Calculations on PtAg3 (P6_3/mmc) (relaxed from Cmcm) with PET-OMAD-S (machine-learned potential) yield a cell volume per atom of 17.7 A^3/atom.
Calculations on Cd4Mn6TeS3Se6 (Pm) ((010)-layered antiferromagnetic order) with DFT-r2SCAN yield a cell volume per atom of 26.0 A^3/atom.
Calculations on chalcopyrite MgSiAs2 (I-42d) with DFT-r2SCAN yield a calculated minimum direct band gap of 1.520 eV. Experiment gives MgSiAs2 (I-42d) a band gap of 1.83 eV.
With HLE17, we obtain for copper aluminum diselenide (CuAlSe2) (P4_2/m) an electron effective mass of 0.51 m₀.
Calculations on Sr3LiPd3 (Cmcm) with DFT-r2SCAN yield a density of electronic states g(E) within roughly 0.4 eV on either side of the Fermi level of 0.403 states/eV per atom.
Calculations on Ru3Al4 (R-3m) with MS-PBEl yield a cell volume per atom of 14.8 A^3/atom.
With DFT-PBEsol, we obtain for TaPd2Au (R-3m) a ΘD (elastic) of 253.2 K.
Calculations on GdRuGe2 (P21/m) with PBEsol+SOC yield a net magnetic moment μ of 1.74 Bohr magnetons per atom.